First-principles data

MnCoF4 in Cmm2, No. 35 / PBE / enthalpy of formation -2.05 eV per atom
tetragonal bismuth oxide bromide in P4/nmm, No. 129, +0.75% [100] uniaxial strain / rev-vdW-DF2 / ΔE vs. the undeformed cell 0.306 meV per atom / longitudinal stress in uniaxial tension (+) or compression (−) 0.615 GPa
ordered In0.25Al0.75 in Cmmm, No. 65 / WC / bulk modulus K 61 GPa
NaBa3BiO6 in R-3c, +2% uniaxial strain along [1-100], other dimensions held / LDA / ΔE vs. the undeformed cell 2.696 meV per atom / longitudinal stress in uniaxial tension (+) or compression (−) 2.813 GPa
SnSi3O8 in C2 / PBE / conduction-band effective mass 0.76 m₀
niobium phosphide in I41md, No. 109, -0.8% (001) biaxial strain / PET-OMAD-S (machine-learned potential) / lowest q = 0 optical phonon frequency ν_opt (minus sign if imaginary) 171.3 cm⁻¹
Pb2NbSnO6 in P4/mmm, No. 123 / PBE / enthalpy of formation -1.65 eV per atom
FePd3B4 in Pm, No. 6 / PBEsol / V/N 9.6 Å^3/atom
CuZrWO6 in P42nm, No. 102, +2% (110) biaxial strain / PBEsol / V/N 11.8 Å^3/atom
HfTa3Se5O3 in Pmm2, No. 25 / SevenNet-l3i5 (machine-learned potential) / enthalpy of formation -1.39 eV per atom
HgIn in R-3m, No. 166, -1.2% (0001) biaxial strain / r2SCAN (remark: doubtful: the k-mesh, or the interpolation on it, may be too coarse) / lattice parameter a 3.644 Å / lattice parameter c 13.20 Å / theoretical density 10.35 g/cc / average nearest-neighbour interatomic distance 3.044 Å / distance from mercury to the closest atom in its first coordination shell 3.044 Å / distance from mercury to the furthest atom in its first coordination sphere 3.044 Å; vs measured: unstrained HgIn (R-3m): a = 3.572, c = 13.168 Å (diffraction)
zinc-blende GaBi in F-43m, -0.8% uniaxial strain along [001] / r2SCAN (remark: doubtful: the k-mesh, or the interpolation on it, may be too coarse) / electronic density of states near the Fermi level (within about 0.2 eV) 0.064 states/eV per atom
ZrCuSi2 in P4/nmm, No. 129, -3% (001) biaxial strain / PET-MAD-S 1.6 (machine-learned potential) / lowest q = 0 optical phonon frequency ν_opt (minus sign if imaginary) 147.4 cm⁻¹
CsPbClBr2 in P4/mmm, No. 123 / SevenNet-l3i5 (machine-learned potential) / V/N 41.5 Å^3/atom
Cu3PSe4 in Pmn21, -1% biaxial strain in the (100) plane / r2SCAN / ΔE vs. the undeformed cell 1.879 meV per atom / average of the two in-plane principal stresses (tension taken as positive) -1.300 GPa
In5AlN6 in P3m1, No. 156 / PBE / theoretical density 6.251 g/cc / average nearest-neighbour interatomic distance 2.109 Å / lattice parameter a 3.493 Å / lattice parameter c 17.22 Å / average distance from the N site to its 4 nearest neighbors 2.145 Å
strontium hydride bromide in P4/nmm, No. 129, constrained to the SrHI lattice / LDA / theoretical Eg^dir 3.486 eV
ordered WS1.5Se0.5 in P3m1, No. 156, -1% (0001) biaxial strain / HSE06@PBE / theoretical energy band gap 1.29 eV
LiMoN2 in R-3m / PBEsol / electronic density of states near the Fermi level (within about 0.2 eV) 0.506 states/eV per atom / mean Fermi speed 3.712 10⁵ m/s
Sn3PtS7Se in R3m, No. 160, +1% [0001] uniaxial strain, lateral dimensions fixed / PBEsol / theoretical energy band gap 0.74 eV
NaTiSSe in Pmm2, No. 25, +2% (001) biaxial strain / PET-OMat-S (machine-learned potential) / ΔE vs. the undeformed cell 2.494 meV per atom / average of the two in-plane principal stresses (tension taken as positive) 0.698 GPa
SbNb2AsO10 in Pm, No. 6, +3.6% (001) biaxial strain / PET-OMAD-S (machine-learned potential) / V/N 13.9 Å^3/atom
VWN2 in Imm2, No. 44 / rev-vdW-DF2 / electronic density of states near the Fermi level (within about 0.2 eV) 0.506 states/eV per atom / mean Fermi speed 3.977 10⁵ m/s
thallium lead iodide in Pm-3m, No. 221 / MACE-MPA-0+D3(BJ) (machine-learned potential) / lowest q = 0 optical phonon frequency ν_opt (minus sign if imaginary) -35.33 cm⁻¹
Sr2GaSbO6 in P4/mcc / MACE-MPA-0 (machine-learned potential) / highest Γ-point phonon frequency of the simulation cell 780.8 cm⁻¹ / relative energy vs. I4/m ordering 31.38 meV per atom
Zr4AlN3 in P63/mmc, No. 194 / TPSS / electronic density of states near the Fermi level (within about 0.4 eV) 0.255 states/eV per atom
LiCuH2 in R-3m, started as C2/m / optB88-vdW / directional harmonic mean hole mass ⟨1/mh*⟩⁻¹ 0.188 m₀
Li2Fe2PAs in P4mm, No. 99 / MACE-MPA-0 (machine-learned potential) / lowest q = 0 optical phonon frequency ν_opt (minus sign if imaginary) 138.4 cm⁻¹
InGaPSb in R3m, No. 160 / PBE / lattice parameter a 4.303 Å / lattice parameter c 21.05 Å / theoretical density 4.976 g/cc / average nearest-neighbour interatomic distance 2.512 Å
Mg3SiGe2N6 in P31m, No. 157, P31m ordering, 33% unlike pairs / PET-OMat-S (machine-learned potential) / V/N 11.9 Å^3/atom
NaLaZr2O6 in Pmm2, No. 25 / SevenNet-0 (machine-learned potential) / enthalpy of formation -3.13 eV per atom
indium in R-3m, No. 166 / r2SCAN / V/N 32.7 Å^3/atom; vs measured: In (I4/mmm): volume 26.14 Å³/atom (diffraction)